Computed values

Crystal, Symmetry, System, Functional, Remark, Result, measured
PtNi3Al4 (100), Cmmm, 5.8 Å thick film, PET-OMat-S (machine-learned potential), -, surface energy 1.96 J/m², -
NiAg3, Pm-3m, "(111) surface, 9.2 Å film", EAM (force field), -, surface energy 1.01 J/m², -
epsilon-Ti2N, P42/mnm, "(001) surface, 6.0 Å film", DFT (PBEsol), -, work function 3.20 eV, -
1T-CrTe2, P-3m1, -, rev-vdW-DF2, -, net moment 0.80 μB per atom, saturation moment per atom 0.7 μB (magnetisation)
HfZrN2 (11-20), P-6m2, 4.7 Å thick film, revPBE, -, work function 3.02 eV, -
ScAu2, -, "(001) film, thickness ≈ 13 Å, Cu substituted for the outermost Au", PBEsol+SOC, doubtful, density of states within about 0.2 eV of the Fermi level 0.640 states/eV per atom, -
Sc2GaAlO6, R3, "neutral antisite Al on the Sc sublattice (AlSc) (site 1 of 2), 40-atom host supercell", DFT (PBE), -, calculated widest gap near the Fermi level 4.216 eV; calculated gap between filled and empty levels 4.216 eV, -
Hf2Ta3C5, C2/m, "neutral Ta vacancy (VTa) (site 2 of 2), 30-atom host supercell", DFT (r2SCAN), -, mean outward shift of the defect site's first shell of neighbours 0.051 Å; largest shift of a host atom 0.073 Å, -
MgCd2ZnS4, P3m1, "(11-20) surface, 10.0 Å film", DFT (PBE), doubtful: it includes the strain energy of another functional's geometry, surface energy 0.34 J/m², -
Mg6As3P, R-3m, -, PW91, -, calculated band gap 0.56 eV, -
Pd5InP, P4/mmm, "neutral antisite Pd on the P sublattice (PdP), 28-atom host supercell", DFT (PBE), doubtful, density of states within about 0.4 eV of the Fermi level 0.469 states/eV per atom, -
Ti3CN2, Cmmm, -, DFT (r2SCAN), -, energy of formation -1.70 eV per atom, -
ZrTiC2, R-3m, "Sc substituting for Ti (ScTi), 1 out of 7", DFT (PBEsol), -, lattice constant a 3.197 Å; lattice constant c 15.55 Å; mean distance from the doped site to its 6 nearest neighbours 2.266 Å; change in volume per atom 1.383 %, -
Mg2Ge3O8, -, "(100) film, thickness ≈ 10 Å, indices referred to the ordered cell, Zn substituted for the outermost Mg", LAK, -, ionization potential 7.13 eV, -
In3GaN4 (010), Cm, 3.5 Å thick film, PET-OMat-S (machine-learned potential), -, surface energy 1.01 J/m², -
TaTiRu2 (110), P4/mmm, 6.6 Å thick film, DFT (PBE), -, density of states within about 0.2 eV of the Fermi level 0.782 states/eV per atom, -
Ag5PS4Cl2, Amm2, "Br substituting for S (BrS) (4-fold site), 1 out of 12", DFT (PBEsol), -, largest spin moment on one atom 0.159 μB, -
AlCu (10-11), R-3m, 7.2 Å thick film, DFT (PBE), doubtful, density of states within about 0.2 eV of the Fermi level 0.343 states/eV per atom, -
MgPbTi2O6, I4mm, -, DFT (PBEsol), -, volume 12.8 Å³ per atom, -
layered Li2MnO3, C2/m, "N substituting for O (site 2 of 2), 1 in 18", DFT (PBEsol), -, substitution energy 4.19 eV, -
Ta2As3P, Cm, "(010) surface, 5.0 Å film", DFT (PBEsol), -, surface energy 1.94 J/m², -
Rb2WCl6, Fm-3m, "neutral W vacancy (VW), 36-atom host supercell", DFT-LDA, doubtful, density of states within about 0.4 eV of the Fermi level 0.500 states/eV per atom, -
Fe3Sn, Fm-3m, -, DFT (PBEsol), -, energy of formation 0.06 eV per atom, -
HfZrTiN3, C2, -, DFT (r2SCAN), -, density of states within about 0.4 eV of the Fermi level 0.394 states/eV per atom, -
SnGeO4, Cmmm, -, rSCAN, -, calculated widest gap near the Fermi level 1.612 eV; calculated gap between filled and empty levels 1.612 eV, -
Sr3CaMg8, P3m1, -, PET-MAD-S 1.6 (machine-learned potential), -, energy of formation -0.13 eV per atom, -
SiO2, -, "(110) film, thickness ≈ 12 Å, Se substituted for the outermost O", DFT-LDA, -, work function 3.63 eV, -
TiSiO4, P2, "neutral O vacancy (VO) (site 4 of 6), 36-atom host supercell", DFT (PBE), -, calculated widest gap near the Fermi level 2.933 eV; calculated gap between filled and empty levels 2.933 eV, -
ZrMoTeO8, P3m1, "sheet, number of layers: 1", HSE06@PBE, doubtful, electron affinity 5.13 eV, -
LiGaS2, C2, -, PBE+D3(BJ), -, static permittivity 9.3, -
Cs2CrFeCl6, C2/m, -, DFT (r2SCAN), -, net moment 0.76 μB per atom, -
MoSTe, P-3m1, "N substituting for S, under -0.8% of biaxial strain in the (0001) plane (on the ordered crystal's own axes), 1 in 8", HSE03, doubtful, net spin moment of the cell 0.500 μB; largest spin moment on one atom 0.124 μB, -